First-principles data

Experiment gives KI (Fm-3m) a volume of 43.78 Å³/atom (diffraction). With r2SCAN+rVV10, we obtain for rock-salt KI a volume of 43.0 Å³/atom. Calculations on orthorhombic CaPt(CN)2 (Immm, #71) with r²SCAN yield a volume of 17.0 Å³/atom. Experiment gives CaSO4 (Cmcm) a volume of 12.73 Å³/atom (diffraction). With r²SCAN, we obtain for monazite-type CaSO4 (P21/c) a volume of 11.9 Å³/atom. Calculations on cubic GdAu3 (Pm-3m, #221) with r²SCAN yield a volume of 20.7 Å³/atom. With GGA-PBE, we obtain for rhombohedral La3Eu4Rh4Te5 (R-3m, #166) a volume of 29.7 Å³/atom. Calculations on trigonal KAu2Zn2 (P-3m1, #164) with r²SCAN yield a volume of 25.4 Å³/atom. With r²SCAN, we obtain for Y2Fe2Co15 (R-3m) a volume of 12.7 Å³/atom. With PBE0, we obtain for SrCaHf2O6 (Imm2) a volume of 13.3 Å³/atom. With r²SCAN, we obtain for orthorhombic Mn3NiZnGa (Immm, #71) a volume of 13.7 Å³/atom. With r2SCAN+U, we obtain for NiFeF6 (P4/mmm) a volume of 13.6 Å³/atom. Calculations on orthorhombic SrHf2O4F2 (Immm, #71) with r2SCAN+rVV10 yield a volume of 12.2 Å³/atom. With r2SCAN0, we obtain for rhombohedral CsBaF3 (R3c, #161) a volume of 24.7 Å³/atom. With r2SCAN+rVV10, we obtain for Lu2OSe2 (Pnma) a volume of 20.4 Å³/atom. Experimentally, BeF2 (P6222) has a volume of 12.43 Å³/atom (diffraction). With r²SCAN, we obtain for hexagonal BeF2 (P6222, #180) a volume of 12.1 Å³/atom. Calculations on tetragonal FrBaCrF5 (I4/mmm, #139) with r2SCAN+U+rVV10 yield a volume of 18.4 Å³/atom. In the lab, GdCu2In (Fm-3m) shows a volume of 18.32 Å³/atom (diffraction). With r²SCAN, we obtain for cubic GdCu2In (Fm-3m, #225) a volume of 18.3 Å³/atom.